{"compound": "ordered Hg0.5Mg0.5Se", "space_group": "P3m1, No. 156", "method": "PBEsol", "volume [Å³ per atom]": 28}
{"compound": "AlB2N3", "space_group": "Cm, No. 8", "system": "-1.2% biaxial strain in the (001) plane", "method": "HSE06@PBE", "calculated smallest direct gap [eV]": 5.067}
{"compound": "KLaTi2O6", "space_group": "Amm2, No. 38", "system": "+3.38% shear strain between [100] and [001]", "method": "PBEsol+U", "mean electron mass [electron masses]": 1.06}
{"compound": "ZnSnO3", "space_group": "C2/m, No. 12", "system": "-2% uniaxial strain along [010]", "method": "PBEsol", "lattice constant a [Å]": 12.99, "lattice constant b [Å]": 3.176, "lattice constant c [Å]": 6.080, "density [g/cm³]": 6.330, "mean distance to the nearest neighbour [Å]": 1.958, "shortest distance from O to its first shell of neighbours [Å]": 1.908}
{"compound": "ordered Ge0.125Si0.875C", "space_group": "P3m1, No. 156", "system": "+1% uniaxial strain along [0001]", "method": "r2SCAN", "volume [Å³ per atom]": 11}
{"compound": "SbTaSe4", "space_group": "P-6m2", "system": "-3% biaxial strain in the (0001) plane, other dimensions held", "method": "rev-vdW-DF2", "density of states within about 0.2 eV of the Fermi level [states/eV per atom]": 0.659, "energy relative to the unstrained cell [meV/atom]": 22.40, "mean in-plane stress, positive in tension [GPa]": -5.013}
{"compound": "ordered CdSe0.2Te0.8", "space_group": "I4/mmm, No. 139", "system": "+2% uniaxial strain along [110], other dimensions held", "method": "SevenNet-l3i5 (machine-learned potential)", "energy relative to the unstrained cell [meV/atom]": 2.516, "uniaxial stress, positive in tension [GPa]": 1.388}
{"compound": "NbNiSi", "space_group": "F-43m, No. 216", "method": "PET-OMat-S (machine-learned potential)", "shear modulus (Hill average) [GPa]": 57.88, "Young's modulus (Hill average) [GPa]": 156.9, "elastic constant C11 [GPa]": 257.1, "elastic constant C12 [GPa]": 143.7, "elastic constant C44 [GPa]": 58.65, "Poisson's ratio (Hill average)": 0.356}
{"compound": "ordered Sn0.5Ge0.25Si0.25O2", "space_group": "Cmm2, No. 35", "method": "PBEsol", "hole mass (harmonic mean over directions) [m_e]": 1.480, "shear modulus (Hill average) [GPa]": 116.7, "Young's modulus (Hill average) [GPa]": 297.0}
{"compound": "Ta3HfC2", "space_group": "P6_3/mmc, No. 194", "method": "MACE-MPA-0 (machine-learned potential)", "shear modulus (Hill average) [GPa]": 58.27, "Young's modulus (Hill average) [GPa]": 162.2, "elastic constant C11 [GPa]": 365.0, "elastic constant C12 [GPa]": 235.7, "elastic constant C13 [GPa]": 163.2, "elastic constant C33 [GPa]": 399.3}
{"compound": "CsKClI", "space_group": "R3m", "method": "r2SCAN", "mean electron mass [electron masses]": 0.40}
{"compound": "PbSi6C7", "space_group": "R3m", "system": "-1% biaxial strain in the (0001) plane", "method": "PET-MAD-S 1.6 (machine-learned potential)", "volume [Å³ per atom]": 11}
{"compound": "CoPt3GeSi3", "space_group": "Pm, No. 6", "method": "LAK", "density of states within about 0.2 eV of the Fermi level [states/eV per atom]": 0.284}
{"compound": "LiAgCuTe2", "space_group": "C2/m, No. 12", "method": "SevenNet-0 (machine-learned potential)", "remark": "doubtful: it relaxed to a cell whose proportions differ from the given one's by over 8%", "shear modulus (Hill average) [GPa]": 13.07, "Young's modulus (Hill average) [GPa]": 34.91}
{"compound": "ordered Si0.5Ge0.5", "space_group": "Pmm2, No. 25", "system": "+3% biaxial strain in the (001) plane", "method": "r2SCAN", "volume [Å³ per atom]": 22}
{"compound": "Hg2ZnTe3", "space_group": "Imm2", "system": "+1% uniaxial strain along [010]", "method": "Stillinger-Weber (force field)", "volume [Å³ per atom]": 32}
{"compound": "BaSrHf2O6", "space_group": "P4/mmm", "system": "+0.8% biaxial strain in the (001) plane", "method": "PBE", "remark": "doubtful", "hole mass (harmonic mean over directions) [m_e]": 1.272}
{"compound": "ordered Sn0.25Si0.75", "space_group": "P-4m2, No. 115", "system": "+1.5% biaxial strain in the (001) plane", "method": "r2SCAN", "energy relative to the unstrained cell [meV/atom]": 4.485, "mean in-plane stress, positive in tension [GPa]": 2.042}
{"compound": "LaTiO2Se", "space_group": "P4/mmm", "system": "on the lattice of LaTiO2S", "method": "LDA", "density of states within about 0.2 eV of the Fermi level [states/eV per atom]": 0.373}
{"compound": "SrFePt", "space_group": "Imma, No. 74", "system": "-2.4% uniaxial strain along [100]", "method": "PET-OMat-S (machine-learned potential)", "volume [Å³ per atom]": 19}
{"compound": "LiBr", "space_group": "P6_3/mmc, No. 194", "system": "-1% biaxial strain in the (10-10) plane", "method": "PET-OMAD-S+D3(BJ) (machine-learned potential)", "volume [Å³ per atom]": 18, "lab value": "unstrained LiBr (Fm-3m): volume 20.81 Å³/atom (diffraction)"}
{"compound": "ordered AlP0.5As0.25Sb0.25", "space_group": "Pmm2, No. 25", "method": "HSE06@PBE", "calculated band gap [eV]": 1.6}
{"compound": "W2TeO9", "space_group": "Cmmm", "method": "LDA", "calculated band gap [eV]": 0.5}
{"compound": "Ge", "space_group": "P4_32_12, No. 96", "method": "PBE", "bulk modulus [GPa]": 52, "lab value": "bulk modulus 76 GPa (Ge-III, st12, pressure derivative fixed at 5, compression)"}